[PBEsol] Ca2CuO2Cl2 (space group I4/mmm), biaxial ε∥ = +2.4%, (001) plane: computed E_gap = 0.00 eV [experimental value: unstrained Ca2CuO2Cl2 (I4/mmm): band gap = 2.0 eV (single crystal, 77 K, scanning tunnelling spectroscopy)]
[PBEsol] AgZn (space group Fd-3m), lattice parameters set to AgCd values: computed E_gap = 0.00 eV [experimental value: unstrained AgZn (phase not stated): band gap = 0 eV (metallic, no gap)]
[PBEsol] B5AsSb4 (space group R3m): computed E_gap = 0.61 eV
[BLYP] RbSrLaTeO6 (space group F-43m): computed E_gap = 3.03 eV
[PBEsol] ZrMoS5 (space group I4mm), at 2 GPa: computed E_gap = 0.00 eV
[PBE] LuTaO4 (space group P-4m2): computed E_gap = 2.02 eV
[GW (G0W0 from PBE)] InB2N3 (space group Cm): computed E_gap = 3.48 eV
[LDA] Fe2Pb (space group P6_3/mmc): computed E_gap = 0.00 eV